La2YAl3O9 (Cmmm), +2.4% biaxial strain in the (001) plane
functional: GGA-PBE
cell length a: 5.476 Å
lattice constant b: 16.41 Å
unit cell dimension c: 3.716 Å
density: 5.885 g/cc
mean nearest-neighbor separation: 2.053 Å
d_min(La–first shell): 2.693 Å

Sc2H3P3O9 (P6_3/m, No. 176)
functional: GGA-PBE
cell length a: 8.543 Å
unit cell dimension c: 7.801 Å
density: 2.222 g/cc
mean nearest-neighbor separation: 1.551 Å
d_min(O–first shell): 1.532 Å
first-shell O bond distance (max.): 1.556 Å
measured: a = 8.306, c = 7.697 Å (293 K, diffraction)

chalcopyrite magnesium silicon nitride, +2.25% biaxial strain in the (001) plane
functional: GGA-PBE
cell length a: 4.727 Å
unit cell dimension c: 7.795 Å
density: 3.066 g/cc
mean nearest-neighbor separation: 1.858 Å
d_min(N–first shell): 1.766 Å
first-shell N bond distance (max.): 1.766 Å
measured: unstrained MgSiN2 (Pna21): density 3140 kg/m³ (ceramic, 300 K)

HfZr4O10 (R-3m, No. 166), at 20 GPa
functional: r²SCAN
cell length a: 3.515 Å
unit cell dimension c: 43.05 Å
density: 7.607 g/cc
mean nearest-neighbor separation: 2.149 Å
d_min(Zr–first shell): 2.153 Å
first-shell Zr bond distance (max.): 2.157 Å

TiReS4 (P-6m2, No. 187), at 6 GPa
functional: r2SCAN+rVV10
cell length a: 3.227 Å
unit cell dimension c: 11.24 Å
density: 5.932 g/cc
mean nearest-neighbor separation: 2.386 Å
mean distance d_avg of the 6 nearest atoms from the Ti site: 2.395 Å

WMoGe2Si2 (Cm, No. 8), -3% biaxial strain in the (010) plane
functional: GGA-PBE
cell length a: 8.454 Å
lattice constant b: 3.340 Å
unit cell dimension c: 12.36 Å
density: 9.585 g/cc
mean nearest-neighbor separation: 2.583 Å
d_min(Mo–first shell): 2.577 Å

Cs3TbV2O8 (P2_1/m, No. 11)
functional: PBE+U
cell length a: 8.498 Å
lattice constant b: 6.186 Å
unit cell dimension c: 10.69 Å
conventional unit-cell parameter β: 90.10 deg

In2PAs (Cm, No. 8), -1% uniaxial strain along [100]
functional: GGA-PBE
cell length a: 22.09 Å
lattice constant b: 4.313 Å
unit cell dimension c: 7.426 Å
density: 4.996 g/cc
mean nearest-neighbor separation: 2.607 Å
d_min(P–first shell): 2.575 Å

TaSi3C4 (P3m1, No. 156)
functional: GGA-PBEsol
cell length a: 3.138 Å
unit cell dimension c: 21.14 Å
density: 5.770 g/cc
mean nearest-neighbor separation: 1.928 Å

YSc2In2N5 (R-3m, No. 166), +1.6% biaxial strain in the (0001) plane
functional: GGA-PBEsol
cell length a: 3.332 Å
unit cell dimension c: 39.44 Å
density: 6.284 g/cc
mean nearest-neighbor separation: 2.311 Å
d_min(Y–first shell): 2.389 Å
first-shell Y bond distance (max.): 2.389 Å

FeCo4 (C2/m, No. 12), +1% uniaxial strain along [100]
functional: GGA-PBEsol
cell length a: 8.223 Å
lattice constant b: 2.465 Å
unit cell dimension c: 6.035 Å
density: 9.125 g/cc
mean nearest-neighbor separation: 2.432 Å
d_min(Fe–first shell): 2.460 Å

Hf2Zr2Ti3N7 (R3m, No. 160)
functional: DFT-LDA
cell length a: 3.095 Å
unit cell dimension c: 52.78 Å
density: 8.886 g/cc
mean nearest-neighbor separation: 2.170 Å
d_min(Zr–first shell): 2.236 Å
first-shell Zr bond distance (max.): 2.240 Å

rhombohedral potassium niobate
functional: GGA-PBE
cell length a: 5.735 Å
unit cell dimension c: 7.059 Å
density: 4.460 g/cc
mean nearest-neighbor separation: 2.071 Å
d_min(Nb–first shell): 1.893 Å
first-shell Nb bond distance (max.): 1.893 Å
measured: KNbO3 (orthorhombic, Amm2): density 4.617 g/cm³

Ru2Ir2Co (R3m), +1.5% uniaxial strain along [0001]
functional: GGA-PBEsol
cell length a: 2.655 Å
unit cell dimension c: 32.61 Å
density: 16.15 g/cc
mean nearest-neighbor separation: 2.612 Å
d_min(Co–first shell): 2.563 Å
first-shell Co bond distance (max.): 2.655 Å

Sn2NbTiO6 (I4mm, No. 107), -1.5% biaxial strain in the (001) plane
functional: GGA-PBEsol
cell length a: 5.507 Å
unit cell dimension c: 8.509 Å
density: 6.102 g/cc
mean nearest-neighbor separation: 1.991 Å
d_min(O–first shell): 1.779 Å
first-shell O bond distance (max.): 2.015 Å

Hf3ZrS3Se5 (P3m1, No. 156)
functional: PBE+D3(BJ)
cell length a: 3.677 Å
unit cell dimension c: 23.79 Å
density: 6.661 g/cc
mean nearest-neighbor separation: 2.606 Å
d_min(Se–first shell): 2.673 Å
first-shell Se bond distance (max.): 2.674 Å

LaPd2Si2 (I4/mmm, No. 139), +1.5% biaxial strain in the (001) plane
functional: GGA-PBE
cell length a: 4.369 Å
unit cell dimension c: 9.824 Å
density: 7.225 g/cc
mean nearest-neighbor separation: 2.627 Å
d_min(Si–first shell): 2.406 Å
first-shell Si bond distance (max.): 2.518 Å
measured: unstrained LaPd2Si2 (ThCr2Si2-type tetragonal, I4/mmm): a = 4.284, c = 9.862 Å (powder X-ray diffraction)

RhPd2 (C2/m, No. 12), -2.25% uniaxial strain along [100]
functional: GGA-PBE
cell length a: 13.96 Å
lattice constant b: 2.808 Å
unit cell dimension c: 4.758 Å
density: 11.84 g/cc
mean nearest-neighbor separation: 2.696 Å
d_min(Rh–first shell): 2.662 Å

SrAl2ZrO6 (R32, No. 155), at 4.5 GPa
functional: GGA-PBEsol
cell length a: 5.227 Å
unit cell dimension c: 12.62 Å
density: 5.485 g/cc
mean nearest-neighbor separation: 1.943 Å
mean distance d_avg of the 3 nearest atoms from the Sr site: 2.349 Å

SmCr9Ga4C (I4/mcm, No. 140)
functional: GGA-PBE
cell length a: 8.557 Å
unit cell dimension c: 11.46 Å

GeSn2 (P-3m1)
functional: GGA-PBE
cell length a: 4.491 Å
unit cell dimension c: 11.04 Å
density: 5.342 g/cc
mean nearest-neighbor separation: 2.698 Å
d_min(Ge–first shell): 2.683 Å
first-shell Ge bond distance (max.): 2.729 Å

BiSbTe3 (R3m, No. 160)
functional: PBE+D3(BJ)
cell length a: 4.322 Å
unit cell dimension c: 29.97 Å
density: 7.331 g/cc
mean nearest-neighbor separation: 3.058 Å
d_min(Te–first shell): 3.007 Å
first-shell Te bond distance (max.): 3.228 Å

Sn2GeSe6 (P-31m, No. 162), at 4.5 GPa
functional: PBE+D3(BJ)
cell length a: 6.455 Å
unit cell dimension c: 5.497 Å
density: 6.561 g/cc
mean nearest-neighbor separation: 2.618 Å
d_min(Se–first shell): 2.598 Å
first-shell Se bond distance (max.): 2.688 Å

PtNiTe2 (R3m, No. 160), -1.6% biaxial strain in the (0001) plane
functional: GGA-PBEsol
cell length a: 3.807 Å
unit cell dimension c: 19.57 Å
density: 10.32 g/cc
mean nearest-neighbor separation: 2.514 Å
d_min(Pt–first shell): 2.563 Å
first-shell Pt bond distance (max.): 2.590 Å